First-principles data

SnO2 (P42/nmc), (100) surface, 7.2 Å film / RPBE / EA 6.18 eV; vs experiment: SnO2 (rutile, P42/mnm): electron affinity 4.5 eV (approximate, from conduction band minimum versus vacuum)
Cs2KRbS6 (Cm), (010) surface, 11.4 Å film / PBEsol / EA 3.03 eV
M'-type lutetium orthotantalate (010) surface, film 10.8 angstroms in thickness / PBE / EA 3.41 eV
baddeleyite-type hafnium(IV) oxide (001) surface, film 7.9 angstroms in thickness / PBE / EA 2.88 eV; vs experiment: HfO2 (phase not stated): electron affinity 2.5 eV
Ge2SbBiS5 (P3m1), sheet, 2 layers / r2SCAN+rVV10 (remark: doubtful) / EA 5.15 eV
PbSeO3 (P21/m), (001) surface, 12.8 Å film / PBEsol / EA 2.66 eV
CaMg2Bi2 (P-3m1), (0001) surface, 7.6 Å film / PW91 / EA 2.97 eV
ZrSn₃S₈ (P2/m, No. 10), sheet, 2L / HSE06@PBE / EA 5.47 eV
Li2O (Fm-3m), (111) surface, 13.4 Å film / PBEsol / EA 0.99 eV
wurtzite gallium monoarsenide (112̄0) surface (P6₃mc, No. 186), film 12.0 angstroms in thickness / HSE06@PBE / EA 3.65 eV; vs experiment: GaAs (F-43m): electron affinity 4.1 eV
TiBrCl (100) surface (P4/nmm, No. 129), film 6.9 angstroms in thickness / PBE / EA 3.47 eV
orthorhombic germanium(II) sulfide (Pnma, No. 62), sheet, 3L / r2SCAN / EA 3.54 eV; vs experiment: GeS (Pnma): electron affinity 4.11 eV (photoemission ionisation energy minus band gap)